r2SCAN predicts that Cu2ScAlO4 (space group C2/m) has a calculated band gap of 2.4 eV.
HSE06@PBE gives ordered AlP0.875As0.125 (space group R3, rhombohedral) (in the Ga8P7As lattice) a calculated band gap of 1.6 eV.
HSE06@PBE gives ordered Ga0.5In0.5P (space group P3m1, trigonal) a calculated smallest direct gap of 1.501 eV. Experiment gives Ga0.5In0.5P (alloy, F-43m) a band gap of 1.98 eV.
PBE0@PBE gives 2H-silicon carbide (space group P63mc, hexagonal) (under biaxial strain of -1.2% in the (10-10) plane) a calculated smallest direct gap of 5.676 eV. When unstrained SiC (3C, F-43m) is measured, the smallest direct gap is 6.0 eV (298 K).
PET-OMAD-S (machine-learned potential) predicts that Co2PtPdO4 (space group C2/m, monoclinic) (under biaxial strain of +3% in the (100) plane, other dimensions fixed) has an energy relative to the unstrained cell of 26.69 meV/atom and a mean in-plane stress, positive in tension of 13.01 GPa.
PBE gives Co3RhFe4 (space group P4/mmm, tetragonal) a density of states within about 0.2 eV of the Fermi level of 0.748 states/eV per atom, a spin polarisation near the Fermi level of -59.88 % and a largest spin moment on one atom of 2.858 μB.
PBE predicts that body-centered cubic tungsten has a density of states within about 0.2 eV of the Fermi level of 0.455 states/eV per atom, a mean Fermi velocity of 8.154 10⁵ m/s, a shear modulus (Hill average) of 148.1 GPa, a Young's modulus (Hill average) of 383.7 GPa, an elastic constant C11 of 531.0 GPa and an elastic constant C12 of 204.2 GPa. Experiment gives it a shear modulus of 160.2 GPa (295 K, Voigt-Reuss-Hill average of ultrasonic elastic constants), a Young's modulus of 390 GPa, a C11 of 522.39 GPa (cubic, single crystal, 297 K) and a C12 of 204.37 GPa (cubic, single crystal, 297 K).
PW91 gives B2CS (space group R3m) (at 4.5 GPa) a hole mass (harmonic mean over directions) of 0.428 m_e.
PBE gives ordered PbHgS0.5Se1.5 (space group Pm, monoclinic) a hole mass (harmonic mean over directions) of 0.629 m_e.
PBE gives Au4N3Cl3 (space group C2, monoclinic) a lowest optical phonon at the zone centre (negative if imaginary) of -144.8 cm⁻¹.
PBEsol predicts that silicon diselenide (space group P3121, trigonal) (under biaxial strain of -1% in the (0001) plane) has a strain normal to the (0001) plane of 0.196 %.
optB88-vdW predicts that WHf2C3 (space group I4/mmm, tetragonal) has a density of states within about 0.2 eV of the Fermi level of 0.356 states/eV per atom.
SevenNet-0 (machine-learned potential) predicts that Ca6O4SeS (space group P-3m1, trigonal) has a lowest optical phonon at the zone centre (negative if imaginary) of 64.31 cm⁻¹.
GW (G0W0@PBE) predicts that In2GaAlP4 (space group Cm) (-3% biaxial strain in the (001) plane) has a calculated smallest direct gap of 1.898 eV.
PBE gives Fe2Mn (space group P-3m1, trigonal) (under biaxial strain of -0.75% in the (0001) plane) a lattice constant a of 3.982 Å, a lattice constant c of 2.440 Å, a density of 8.260 g/cm³, a mean distance to the nearest neighbour of 2.437 Å, a shortest distance from Mn to its first shell of neighbours of 2.440 Å and a longest distance from Mn to its first shell of neighbours of 2.440 Å.
MACE-MPA-0+D3(BJ) (machine-learned potential) gives 1T-SnSe2 (space group P-3m1) (+0.5% uniaxial strain along [11-20]) (remark: without LO-TO splitting) a highest zone-center phonon frequency of 212 cm-1.